Calculated properties

When the (110) surface of Lu6Al2C (Fm-3m) is calculated with r²SCAN+rVV10, the surface energy σ is 1.6 J/m^2. We ran HSE06 on Cu2Ga2Te3S (C2) and found that its calculated smallest direct band-gap energy E<sub>g</sub>,dir is 1.42 eV and its calculated band gap including spin-orbit coupling is 1.26 eV. In experiments on ScB12 (Fm-3m), the density is 2.836 g/cm³ (cubic, X-ray density). When scandium dodecaboride (#225) is calculated with r²SCAN, the ρ<sub>calc</sub> is 2.86 g/cm^3, the formation energy with respect to competing phases is -18 meV per atom, the cohesion energy is 6.25 eV per atom and the DOS at E<sub>F</sub> is 0.08 per eV per atom. When GaCd<sub>2</sub>CuSe<sub>4</sub> (#121) is calculated with HSE06 with spin-orbit coupling, the offset of the lowest direct bandgap above the fundamental bandgap (HSE06 hybrid functional with spin–orbit interaction) is 0.00 eV and the HSE06 energy gap without minus with spin-orbit interaction is 0.10 eV. We ran r²SCAN+rVV10 on Li3Ba2MgSb4 (P-4m2) and found that its ρ<sub>calc</sub> is 5.02 g/cm^3, its formation energy with respect to competing phases is -27 meV per atom, its cohesion energy is 3.21 eV per atom and its DOS at E<sub>F</sub> is 0.08 per eV per atom. When Sc2CoIr5B2 (P4/mbm) is calculated with r²SCAN, the G is 113 GPa and the modulus of elasticity is 294 GPa. We ran LDA on the (121) facet of Mg<sub>5</sub>SrGe<sub>2</sub> (#71) and found that its WF is 3.8 eV. When a Sb dopant on a Mg site in CdMg<sub>5</sub>S<sub>6</sub> (#12) is calculated with the study of a defect in HSE06 (with r²SCAN's lattice and size correction), the donor level below the CBM (HSE06) is 0.08 eV, the HSE06 defect acceptor level above the VBM is 2.99 eV and the distance of the deepest charge transition level from the closer band edge, calculated with HSE06 is 0.50 eV. When AlAuTi<sub>2</sub> (#139) is calculated with r²SCAN, the formation energy from the elements is -0.5 eV per atom. We ran r²SCAN on the (10-11) surface of Mg2RhZn3 (R-3m) (remark: on (10−11), C next to Mg, H to Mg and Rh) and found that its ΔE‡_diss from CH<sub>4</sub>(g) (r²SCAN) is 1.387 eV and its transition-state (TS) energy for CH<sub>4</sub> splitting at the r2SCAN level is 1.39 eV. When a neutral missing In atom in In<sub>6</sub>PdSr (#123) (In-rich limit) is calculated with r²SCAN, the energy of formation is 0.4 eV. We ran r²SCAN on NbMnIr (Imma) and found that its maximum local magnetic moment is 3.04 μ_B, its μ<sub>0M</sub> is 0.00 T, its unsigned degree of spin polarisation at E<sub>F</sub> is 0.00 % and its energy of the lowest non-ferromagnetic order relative to the ferromagnetic state is -156 meV per magnetic atom. When Au<sub>4</sub>Ca<sub>5</sub> (#14) is calculated with r²SCAN, the ρ<sub>calc</sub> is 6.96 g/cm^3, the formation energy with respect to competing phases is -1 meV per atom, the cohesion energy is 3.47 eV per atom and the DOS at E<sub>F</sub> is 0.50 per eV per atom. We ran r²SCAN+rVV10 on orthorhombic neodymium(III) sulfide (remark: 4f moments left out) and found that its total magnetic moment per atom is 0.0 Bohr magnetons per atom. When ordered Hg<sub>0.75</sub>Zn<sub>0.25</sub>Te (#121) is calculated with r²SCANh, the total magnetic moment per atom is 0.0 Bohr magnetons per atom. We ran r²SCAN+rVV10 on ScTiNi2Sn2 (R3m) and found that its formation energy from the elements is -0.6 eV per atom. In the lab, CsK2Sb (Fm-3m) shows a band gap of 1.0 eV. We ran DD-RSH-CAM with spin-orbit coupling on CsK2Sb (Fm-3m) and found that its calculated E<sub>gap</sub> is 1.9 eV. We ran BEEF-vdW, on RPBE's structures on the (001) surface of Au6CdIn (Amm2) and found that its E<sub>ads</sub>(H) from BEEF-vdW is 0.53 eV, its E<sub>ads</sub>(O) from BEEF-vdW is 1.88 eV and its E<sub>ads</sub>(H) − E<sub>ads</sub>(O) (BEEF-vdW) is -1.35 eV. When the (130) facet of CrB-type tantalum monoboride is calculated with r²SCAN+rVV10, the surface energy σ is 4.0 J/m^2. We ran derived from HSE06, and from the study of self-trapping (r²SCAN, with the carrier's self-interaction removed), with any spin-orbit correction on InMg<sub>2</sub>CuS<sub>4</sub> (#31) and found that its calculated conduction band minimum relative to the small hole polaron level, with any spin-orbit correction to E<sub>g</sub> is 2.27 eV. When chalcopyrite SnBeAs<sub>2</sub> is calculated with optB86b-vdW, the average volume per atom is 22 Å³/atom. We ran r²SCAN on the (110) facet of Ga<sub>2</sub>Ru<sub>3</sub>La<sub>5</sub> (#199) and found that its surface energy σ is 1.1 J/m^2. When the N interstitial in Ir<sub>2</sub>RbSb<sub>2</sub> (#139) is calculated with r²SCAN+rVV10, the binding energy of an extra nitrogen atom to the host lattice is -1.32 eV, the relaxation volume Ω<sub>rel</sub> of an interstitial nitrogen atom is -3.7 Å³ and the change in total magnetic moment of the cell on adding one N atom is 0.00 μ_B. When Bi<sub>2</sub>Ag<sub>2</sub>La (#63) is calculated with r²SCAN, the G is 27 GPa and the modulus of elasticity is 72 GPa. We ran r²SCAN+rVV10 on Sr<sub>4</sub>Sb<sub>2</sub>O (#107) and found that its average volume per atom is 30 Å³/atom. When Pt<sub>2</sub>Ni<sub>3</sub> (#2) is calculated with r²SCAN, the minimum site-exchange energy of two unlike atoms is -0.13 eV. We ran an estimate of Ce³⁺'s light (r²SCAN+U ΔSCF and a learned potential's force constants) on Gd3Si2O8Br (Ima2) and found that its estimated ΔE<sub>Stokes</sub>(Ce³⁺) is 0.38 eV and its estimated spectral width of each of the two luminescence bands of trivalent cerium at 300 K is 262 meV. We ran r²SCAN on MoVC (#156) (spin-unpolarized) and found that its average volume per atom is 12 Å³/atom. When SrV2O6 (Pnma) is calculated with HSE06, the low-frequency dielectric constant is 15. When BaTiP<sub>2</sub>O<sub>8</sub> (#12) is calculated with r²SCAN, the formation energy from the elements is -3.0 eV per atom. We ran r²SCAN+rVV10 on the (111) surface of LaY3O6 (Ia-3) and found that its electron affinity E<sub>ea</sub> calculated with a semilocal XC functional is 1.31 eV and its semilocal ionisation potential IP = E<sub>vac</sub> − E<sub>V</sub> is 5.78 eV. When the (0001) facet of Ta<sub>4</sub>Ba<sub>5</sub>O<sub>15</sub> (#164) is calculated with LDA, the surface energy σ is 0.8 J/m^2.